DFT results

According to mTASK, trigonal BGa₃Al₄N₈ in No. 156 has a theoretical minimum direct band gap of 4.182 eV.

At the r²SCAN0 level, tetragonal Hf₃Ba₄O₁₀ in No. 139 (at 8 GPa) shows a theoretical minimum direct band gap of 6.450 eV.

According to PBEsol, BaPb2V6O18 in C2 (+1.5% shear strain between [001] and [010]) has a theoretical minimum direct band gap of 2.561 eV.

In experiments on unstrained ZnAg2SiS4 (monoclinic, Pc), the band gap is 3.28 eV (direct). At the HSE06 level, wurtzite-stannite ZnAg₂SiS₄ (-2% biaxial strain in the (001) plane) shows a theoretical minimum direct band gap of 2.604 eV.

At the LDA level, monoclinic Ti₂LaKO₆ in No. 12 (+2% uniaxial strain along [010], other dimensions held) shows a theoretical minimum direct band gap of 3.385 eV.

When ZnS (P63mc) is measured, the band gap is 3.83 eV (8H). At the vdW-DF-C09 level, 8H-zinc monosulfide shows a theoretical minimum direct band gap of 2.260 eV.

At the N12-SX level, cubic Al₄N₃P in No. 215 (+2.25% biaxial strain in the (001) plane, other dimensions held) shows a theoretical minimum direct band gap of 0.650 eV.

In experiments on unstrained PbO (P4/nmm), the smallest direct gap is 2.84 eV (300 K, optical absorption). At the HSE06 level, α-plumbous oxide in No. 129 (+1.6% uniaxial strain along [100]) shows a theoretical minimum direct band gap of 3.288 eV.

According to HSE06, orthorhombic Cu₂CaSiS₂Se₂ in No. 42 has a theoretical minimum direct band gap of 2.759 eV.

In experiments on Sr3Al2O6 (Pa-3), the band gap is 6.3 eV. According to DD-r²SCANH, Sr3Al2O6 in I4/mmm has a theoretical minimum direct band gap of 5.252 eV.

At the vdW-DF3-opt2 level, Cs2RbIrCl6 in Fm-3m shows a theoretical minimum direct band gap of 1.950 eV.

At the HSE06 level, orthorhombic ordered RbCl₀.₂I₀.₈ in No. 71 shows a theoretical minimum direct band gap of 4.817 eV.

In experiments on GeSe (Pnma), the smallest direct gap is 1.15 eV (single crystal, room-temperature absorption). According to HSE06, alpha-GeSe in Pnma has a theoretical minimum direct band gap of 1.430 eV.

According to HSE06+D3(BJ), trigonal Sn₃ZrS₇Se in No. 156 (+2.25% shear strain between [11-20] and [1-100]) has a theoretical minimum direct band gap of 1.712 eV, an energy relative to the unstrained structure of 1.891 meV/atom and a shear stress of 1.223 GPa.

According to TASK, trigonal Cd₂MgS₃ in No. 164 has a theoretical minimum direct band gap of 2.730 eV.

According to HSE06, rhombohedral barium fluosilicate in No. 166 (+1% uniaxial strain along [0001]) has a theoretical minimum direct band gap of 9.985 eV, an energy relative to the unstrained structure of 0.409 meV/atom and a uniaxial tensile stress (negative in compression) of 0.962 GPa.

At the HSE06 level, tetragonal AlAuTe₂ in No. 122 shows a theoretical minimum direct band gap of 1.168 eV and a harmonic mean of the directional hole effective masses of 0.215 m₀.

According to RS-DDH, rhombohedral TlBa₂IO₆ in No. 148 has a theoretical minimum direct band gap of 4.368 eV.

When Ga0.25Al0.75N (alloy, wurtzite, P63mc) is measured, the band gap is 5.25 eV (film, 300 K, deep-UV photoluminescence). According to LDA, rhombohedral ordered Ga₀.₂₅Al₀.₇₅N in No. 166 (+1.5% uniaxial strain along [1-100]) has a theoretical minimum direct band gap of 3.519 eV.

According to PBEsol, rhombohedral Bi₂LuNaO₆ in No. 146 has a theoretical minimum direct band gap of 0.779 eV.

Experimentally, In0.75Al0.25P (alloy, P63mc) has a band gap of 2.05 eV (nanostructure, 300 K, cathodoluminescence). According to HISS, rhombohedral ordered In₀.₇₅Al₀.₂₅P in No. 160 has a theoretical minimum direct band gap of 2.373 eV.

According to r2SCAN, InAl3P4 in P-4m2 has a theoretical minimum direct band gap of 1.901 eV.

Experiment gives unstrained WSe2 (2H, P63/mmc) a smallest direct gap of 1.71 eV (77 K, A exciton transition energy, exciton binding not added). According to mTASK, 2H-tungsten(IV) selenide (+1.8% shear strain between [11-20] and [0001]) has a theoretical minimum direct band gap of 1.707 eV.

According to HSE06, monoclinic VAg₂PO₆ in No. 12 has a theoretical minimum direct band gap of 3.333 eV.

According to r²SCAN+D4, monoclinic BaHBrCl in No. 6 has a theoretical minimum direct band gap of 5.652 eV.

At the HSE06 level, orthorhombic Hg₂Cd₂SeTe₃ in No. 25 shows a theoretical minimum direct band gap of 0.577 eV.

According to HSE06, trigonal ordered Mg₀.₂₅Hg₀.₇₅S in No. 156 has a theoretical minimum direct band gap of 0.986 eV.

According to HSE06, tetragonal ZnBeGe₂As₄ in No. 82 has a theoretical minimum direct band gap of 1.569 eV.

At the rVV10 level, orthorhombic elemental fluorine in No. 69 (at 2 GPa) (remark: doubtful: two programs disagree under rVV10) shows a theoretical minimum direct band gap of 1.698 eV.

At the PBE0 level, beta-selenious anhydride (-0.8% biaxial strain in the (001) plane) shows a theoretical minimum direct band gap of 6.254 eV.

According to HSE06, trigonal AlB₂N₃ in No. 156 has a theoretical minimum direct band gap of 5.728 eV.

At the PBE0 level, rhombohedral AlSbO₃ in No. 160 shows a theoretical minimum direct band gap of 4.989 eV.